Calculated properties

Compound; Space group; System; Method; Remark; Result; experiment
wurtzite GaN; -; ε_[0001] = -1.5%, uniaxial; DFT-PBEsol; -; atomic volume 11.3 Å³/atom; unstrained GaN (P63mc): volume 11.52 Å³/atom (diffraction)
HgZnSeTe; R3m; -; PET-MAD-S 1.6 (machine-learned potential); without LO-TO splitting; highest Γ-point phonon frequency 205 cm^-1; -
AgP2BiTe6; -; free-standing 2D crystal; DFT-PBE; without LO-TO splitting; highest Γ-point phonon frequency 356 cm^-1; -
Li3As; P6/mmm; -; DFT-PBEsol; without LO-TO splitting; highest Γ-point phonon frequency 505 cm^-1; -